Calculated properties

ThCr2Si2-type SrPd2Sb2 by MS2 => atomic volume 23.3 Å^3/atom
indium(II) telluride [P-6m2] by PBE+D3(BJ) => theoretical Eg^dir 0.190 eV; vs measured: InTe (I4/mcm): band gap 0.22 eV (polycrystal, optical absorption)
AlCu [P-6m2], +1.6% isotropic strain within the (0001) plane by vdW-DF2 => atomic volume 14.8 Å^3/atom; vs measured: unstrained AlCu (C2/m): volume 14.03 Å³/atom (diffraction)
tetragonal yttrium oxide chloride, +2.25% [001]/[100] shear strain by HSE06 => theoretical Eg^dir 6.535 eV